First-principles data

hexagonal MnTe in P6_3/mmc; PBE+rVV10L; computed band gap: 0.0 eV [observed: band gap = 1.3 eV (roughly, an indirect gap, at liquid-helium temperature, on a bulk sample)]